{"formula": "ZrSnSe₂S₂", "sg": "No. 35", "case": "m/n superlattice, m = 2, n = 2", "xc": "PET-OMat-S (machine-learned potential)", "ΔH_f [eV per atom]": -0.75}
{"formula": "ordered Sn₀.₅Ge₀.₅Se₀.₅S₀.₅", "sg": "No. 6", "case": "m/n superlattice, m = 1, n = 1", "xc": "DFT (PBE)", "average bond length from S to its 6 closest atoms [Å]": 2.871, "average bond length from Se to its 6 closest atoms [Å]": 2.952}
{"formula": "SnZnTe2", "case": "sheet, two layers, turned 180°, Te over a hollow", "xc": "HSEsol", "remark": "doubtful", "valence band maximum below the vacuum level [eV]": 6.18}
{"formula": "ordered GaTe₀.₅Se₀.₅", "case": "two-dimensional (2D) nanosheet, two monolayers stacked with a 180° twist, selenium over hollow sites", "xc": "PBE+D3", "calculated E_gap [eV]": 0.98}
{"formula": "CoNiSi2", "sg": "Pmm2", "xc": "DFT (PBEsol)", "density of electronic states g(E) within roughly 0.4 eV on either side of the Fermi level [states/eV per atom]": 0.407, "degree of spin polarisation around E_F [%]": -13.59, "maximum spin magnetic moment on a single atom [Bohr magnetons]": 0.256}
{"formula": "ordered Hf₀.₅Zr₀.₅Co₂", "sg": "No. 216", "case": "m/n superlattice, m = 1, n = 1", "xc": "vdW-DF2", "mean atomic volume [A^3/atom]": 14.4}
{"formula": "IrPd", "sg": "No. 123", "case": "m/n superlattice, m = 1, n = 1", "xc": "PET-OMAD-S (machine-learned potential)", "bulk elastic modulus [GPa]": 276}
{"formula": "ordered Cd₀.₅Hg₀.₅Te", "sg": "No. 3", "case": "m/n superlattice, m = 1, n = 1", "xc": "DFT (PBE)", "remark": "doubtful: the gap is so narrow that the bands may be crossed or inverted", "calculated E_gap [eV]": 0.11}
{"formula": "TiVSi₂", "sg": "No. 71", "xc": "DFT (PBEsol)", "ΔH_f [eV per atom]": -0.49}
{"formula": "VWGe2Si2", "sg": "Cmmm", "xc": "DFT (PBE)", "lattice constant a [Å]": 4.603, "cell parameter along the b axis [Å]": 8.029, "c [Å]": 4.614, "crystal density [g/cm³]": 8.495, "mean distance to the closest neighbouring atom [Å]": 2.614, "average bond length from V to its 10 closest atoms [Å]": 2.655}
{"formula": "InAlPSb", "sg": "P3m1", "xc": "MACE-MPA-0 (machine-learned potential)", "mean atomic volume [A^3/atom]": 28.1}
{"formula": "ordered InSe₀.₅S₀.₅", "case": "two-dimensional (2D) nanosheet, parallel-stacked bilayer with Se in the hollow position", "xc": "DFT-LDA", "remark": "doubtful", "valence band maximum below the vacuum level [eV]": 6.22}
{"formula": "Hf2NbNiSi4", "sg": "Pm", "xc": "PET-OMat-S (machine-learned potential)", "ΔH_f [eV per atom]": -0.53}
{"formula": "NbCr2RuCN", "sg": "Pm", "case": "2 + 2 superlattice", "xc": "PET-OMat-S (machine-learned potential)", "mean atomic volume [A^3/atom]": 11.3}
{"formula": "orthorhombic platinum monogermanide", "xc": "MACE-MPA-0 (machine-learned potential)", "mean atomic volume [A^3/atom]": 16.8, "observed": "volume = 16.08 Å³/atom (diffraction)"}
{"formula": "Sn₂Si₂CGe₃", "sg": "No. 25", "xc": "DFT (PBE)", "calculated E_gap [eV]": 0.00}